* ZnSnO₃ [R32], (0001) plane strained biaxially by -1%: DFT (PBEsol) cell volume per atom 11.3 A^3/atom
* ZrHfGe₂S₈ [Immm]: MACE-MPA-0 (machine-learned potential) cell volume per atom 21.2 A^3/atom
* Cu₇In₃ [C2], -2% uniaxial strain parallel to [010]: DFT (PBE) cell volume per atom 14.9 A^3/atom; vs expt.: unstrained Cu7In3 (P-1): volume 14.67 Å³/atom (diffraction)
* ZnSnCTe [I2₁2₁2₁], (001) plane strained biaxially by -1%: DFT (PBE) cell volume per atom 22.1 A^3/atom
* Sc₂GaN₃ [P3̄m1]: DFT (PBE) cell volume per atom 10.9 A^3/atom
* GaAlP₂ [Pmn2₁], (001) plane strained biaxially by +1.5%: PET-OMAD-S+D3(BJ) (machine-learned potential) cell volume per atom 20.0 A^3/atom
* NbSSe [P6₃mc], pressurized to 1 GPa: rev-vdW-DF2 cell volume per atom 20.3 A^3/atom
* Zn₂SSe [P3m1], (0001) plane strained biaxially by -1.5%: PET-OMat-S (machine-learned potential) cell volume per atom 21.4 A^3/atom
* NbWO4 [Pmn21]: PET-MAD-S 1.6 (machine-learned potential) cell volume per atom 11.4 A^3/atom
* CuAu-ordered AlGaAs₂ [P4̄m2], -1% uniaxial strain parallel to [100]: PET-OMAD-S+D3(BJ) (machine-learned potential) cell volume per atom 22.0 A^3/atom
* Pd₂Cd [P6₃/mmc]: PET-MAD-S 1.6 (machine-learned potential) cell volume per atom 17.1 A^3/atom
* NaBiF₂Cl₂ [P4mm]: DFT (PBE) cell volume per atom 18.4 A^3/atom